## Ti<sub>3</sub>Ru<sub>4</sub>Zn (space group R-3m)
PET-OMat-S (machine-learned potential) results
G<sub>VRH</sub>: 78.74 GPa
E<sub>Hill</sub>: 208.3 GPa
single-crystal elastic constant C11: 303.1 GPa
single-crystal elastic constant C12: 145.0 GPa
single-crystal elastic constant C13: 141.4 GPa
single-crystal elastic constant C33: 300.2 GPa

## AgHfBi<sub>2</sub>Te<sub>4</sub> (space group P2/m), under 2 GPa
rMS-RPBEl results
calculated band-gap energy: 0.00 eV

## CrRuPd6 (space group P4/mmm)
PET-OMat-S (machine-learned potential) results
remark: without LO-TO splitting
maximum zone-center phonon frequency (no LO-TO splitting): 214 cm-1

## C<sub>20</sub>H<sub>14</sub>F<sub>4</sub>O<sub>4</sub> (space group P-1), under 1 GPa
HSE06+D3(BJ) results
calculated band-gap energy: 3.52 eV

## C<sub>7</sub>H<sub>8</sub>N<sub>4</sub>Te (space group P2<sub>1</sub>), -1% isotropic strain within the (010) plane
HSE06+D3 results
maximum distance from C to its first-shell neighbors: 1.416 Å

## AgCu<sub>2</sub>SbTe<sub>4</sub> (space group I-42m)
DFT-LDA results
density of states N(E) averaged over approximately E<sub>F</sub> ± 0.2 eV: 0.266 states/eV per atom

## Mg2HfBiO6 (space group R3), -2.4% biaxial strain in the (0001) plane
r²SCAN results
density of states N(E) averaged over approximately E<sub>F</sub> ± 0.2 eV: 0.479 states/eV per atom
avg. in-plane stress (+ = tension): -7.948 GPa

## SrGaTaO<sub>5</sub> (space group C2/c), +0.75% [010] uniaxial strain
GGA-PBEsol results
harmonic mean of the directional hole effective masses: 2.459 m_e
total energy per atom referenced to zero strain: 0.428 meV atom⁻¹
applied uniaxial stress (σ > 0 for tension): 1.475 GPa

## In3Al2N2As3 (space group R3m), on the lattice of In3Al2N2P3
HSE results
calculated band-gap energy: 0.00 eV

## YbMn<sub>2</sub>Sn<sub>2</sub> (space group I4/mmm)
MACE-MPA-0 (machine-learned potential) results
remark: not the ground state; without LO-TO splitting
maximum zone-center phonon frequency (no LO-TO splitting): 182 cm-1

## C22H18O2 (space group P-1), at 1 GPa
CHGNet 0.3.0+D3(BJ) (machine-learned potential) results
remark: doubtful: it relaxed to a cell whose proportions differ from the given one's by over 8%
V/N: 8.0 Å3/atom
observed: C22H18O2 (P-1) at ambient pressure: volume = 9.35 Å³/atom (100 K, diffraction)

## V<sub>4</sub>WC<sub>4</sub>O (space group R-3m)
PET-MAD-S 1.6 (machine-learned potential) results
K<sub>0</sub>: 265 GPa

## Fe<sub>4</sub>IrCoSi<sub>2</sub> (space group P-4m2)
BLYP results
density of states N(E) averaged over approximately E<sub>F</sub> ± 0.2 eV: 0.403 states/eV per atom
spin polarization near the Fermi level: 18.68 %
highest spin moment of any atom: 2.647 μ_B

## Mn<sub>3</sub>Ir<sub>2</sub>PdNi<sub>6</sub> (space group Pmm2)
GGA-PBEsol results
magnetization M: 0.96 μB per atom

## ScHfCoNi (space group F-43m), +2.25% shear strain between [001] and [110]
HSE results
calculated band-gap energy: 0.00 eV

## Ta<sub>3</sub>Cr<sub>5</sub> (space group Cmmm), +1.5% [010] uniaxial strain
PET-OMAD-S (machine-learned potential) results
V/N: 13.6 Å3/atom

## Mg<sub>2</sub>BO<sub>3</sub>F (space group R-3c)
HSE results
V/N: 15.8 Å3/atom
observed: Mg2BO3F (Pnma): volume = 9.69 Å³/atom (diffraction)

## HgInBr<sub>4</sub> (space group P-1)
r2SCAN+D3(BJ) results
V/N: 33.2 Å3/atom

## K<sub>3</sub>Ag<sub>3</sub>SbAs (space group R3m), under 1.5 GPa
HISS results
energy at which optical absorption first reaches 10 per micrometre: 2.357 eV
reflectance (589 nm): 31.01 %
589 nm refractive index: 3.478
extinction coefficient k at 589 nm: 0.336
193 nm refractive index: 1.048
extinction coefficient k at 193 nm: 1.515

## Cu3Au-type VPt<sub>3</sub>, +1% isotropic strain within the (001) plane
CHGNet 0.3.0 (machine-learned potential) results
V/N: 15.1 Å3/atom
observed: unstrained VPt3 (Pm-3m): volume = 14.49 Å³/atom (diffraction)

## SrPbMgH<sub>6</sub> (space group P3m1), lattice fixed to that of BaSrMgH<sub>6</sub>
r²SCAN results
G<sub>VRH</sub>: 15.21 GPa
E<sub>Hill</sub>: 37.25 GPa
single-crystal elastic constant C11: 55.50 GPa
single-crystal elastic constant C12: 9.78 GPa
single-crystal elastic constant C13: 7.92 GPa

## 3R-WS2 (space group R3m)
vdW-DF2 results
G<sub>VRH</sub>: 28.59 GPa
E<sub>Hill</sub>: 71.93 GPa
energy relative to the 2H phase: -1.50 meV atom⁻¹
Poisson's ratio (Hill): 0.258
observed: WS2 (P63/mmc): Young's modulus = 302.4 GPa (monolayer)

## NbCo (space group Pmma)
HISS results
calculated band-gap energy: 0.00 eV

## FePd6Ni2 (space group Fmmm), +2.4% biaxial strain in the (001) plane, other dimensions held
GGA-PBEsol results
magnetization M: 0.73 μB per atom